Ni3Ga [I4/mmm, No. 139], +0.75% [110] uniaxial strain by AM05 (remark: doubtful: the average over energy may be far from the value at the Fermi level itself, and can even change the other way) -> density of states within about 0.2 eV of the Fermi level 1.249 states/eV per atom
Ge3Si3N8 [R3], +1.5% biaxial strain in the (0001) plane by GW (G₀W₀@r²SCAN) -> theoretical band gap 4.56 eV
Y5PAs4 [Immm, No. 71], (001) biaxial strain, ε = +0.8% by DFT-r2SCAN -> lattice constant a 4.130 Å, lattice constant b 5.844 Å, lattice constant c 20.40 Å, density 5.230 g/cm³, mean distance to the nearest neighbour 2.894 Å, shortest distance from P to its first shell of neighbours 2.866 Å
orthorhombic lanthanum indate, (001) biaxial strain, ε = +1.2% by DFT-PBEsol -> volume 14.1 Å³ per atom [experiment: unstrained LaInO3 (Pnma): volume 13.97 Å³/atom (295 K, diffraction)]